| crystal | space group | case | expt. | method | mean atomic volume [Å3/atom] |
|---|---|---|---|---|---|
| Y3CuGa2Al3 | P-62m | - | - | SCAN | 19.7 |
| Pb2NiRhCa | I-4m2 | - | - | LDA | 21.0 |
| NaLiCo2O4 | R-3m | 2 + 2 superlattice | - | GGA-PBEsol | 8.6 |
| Al2Cu2Rh | Cm | - | - | GGA-PBEsol | 12.9 |
| TaNbSi2C4 | P3m1 | -0.8% strain applied along the [11-20] axis | - | r²SCAN | 12.3 |
| SiH3I | Pmn21 | at 4.5 GPa | SiH3I (P21/c) at ambient pressure: volume 19.59 Å³/atom (diffraction) | HSE06+D3 | 14.6 |
| In3PAs2 | I4/mmm | - | - | r²SCAN | 22.3 |
| InPt2Ti2Sb | I-42d | - | - | GGA-PBEsol | 19.5 |
| Mg2Sb3As | C2 | - | - | rVV10 | 30.1 |
| TlHF2 | R-3m | +0.5% uniaxial strain along [0001] | - | r²SCAN | 19.4 |
| SrBaKRbBr6 | R3 | - | - | GGA-PBEsol | 40.4 |
| Zr3SnSTe7 | P3m1 | under biaxial strain of -1.2% in the (0001) plane | - | rVV10 | 30.6 |
| Al3GaPSb3 | R3m | - | - | r2SCAN+SOC | 27.1 |
| RuB2 | Pmmn | - | volume 8.97 Å³/atom (diffraction) | optB86b-vdW | 9.0 |
| Ni4YGe | Cmmm | - | - | r2SCAN+rVV10 | 13.6 |
| Sn2HfGeO8 | Cmmm | - | - | GGA-PBEsol | 11.5 |